Simulation summary

* cubic PbTiO3: DFT (r2SCAN) elastic stiffness coefficient c44 109.4 GPa, VRH Poisson's ratio 0.270, longitudinal sound speed in the polycrystalline material 6.392 km/s, polycrystalline shear wave velocity 3.587 km/s, Debye temperature (elastic) 517.3 K [expt.: C44 62 GPa (cubic paraelectric, 783 K); PbTiO3 (perovskite, P4mm): Poisson's ratio 0.2 (ceramic, approximate); PbTiO3 (P4mm): Debye temperature 337 K (polycrystal, calorimetric, specific heat)]
* La2 Ni1 O6 Ti1 (space group No. 123): CHGNet 0.3.0 (machine-learned potential) elastic stiffness coefficient c44 28.28 GPa, VRH Poisson's ratio 0.356, longitudinal sound speed in the polycrystalline material 5.986 km/s, polycrystalline shear wave velocity 2.832 km/s, Debye temperature (elastic) 412.1 K
* RbCdScN2 (space group P-4m2): MACE-MPA-0 (machine-learned potential) elastic stiffness coefficient c44 2.43 GPa, VRH Poisson's ratio 0.338
* Ga1 In1 Sb2 (space group No. 156): PET-OMat-S (machine-learned potential) elastic stiffness coefficient c44 17.82 GPa
* C7 Hf1 Ti6 (space group No. 166): GFN1-xTB (tight binding) elastic stiffness coefficient c44 138.7 GPa, VRH Poisson's ratio 0.266, longitudinal sound speed in the polycrystalline material 8.193 km/s, polycrystalline shear wave velocity 4.626 km/s, Debye temperature (elastic) 709.1 K
* Nb1 O8 Si2 Zr1 (space group No. 119): MACE-MPA-0 (machine-learned potential) elastic stiffness coefficient c44 89.25 GPa, VRH Poisson's ratio 0.309, longitudinal sound speed in the polycrystalline material 8.251 km/s, polycrystalline shear wave velocity 4.340 km/s, Debye temperature (elastic) 647.5 K
* Cd1 Te2 Zn1 (space group No. 156): Stillinger-Weber (force field) elastic stiffness coefficient c44 16.63 GPa, VRH Poisson's ratio 0.315, longitudinal sound speed in the polycrystalline material 3.614 km/s, polycrystalline shear wave velocity 1.877 km/s, Debye temperature (elastic) 199.0 K
* Co6 Mn1 Pt1 (space group No. 123): PET-OMat-S (machine-learned potential) elastic stiffness coefficient c44 119.9 GPa